| crystal | space group | experimental value | method | shear modulus G [GPa] | Young's modulus (Y) [GPa] |
|---|---|---|---|---|---|
| La3SiN | Pnma | - | r2SCAN+rVV10 | 21 | 58 |
| Sr2Nb5O9 | P4/mmm | - | r2SCAN | 109 | 276 |
| franklinite (ZnFe2O4) | - | shear modulus = 62.5 GPa (single crystal, Hill average of ultrasonic elastic constants of Watanabe et al.) | r2SCAN | 71 | 188 |
| Bi6MoO12 | R-3 | - | r2SCAN | 28 | 73 |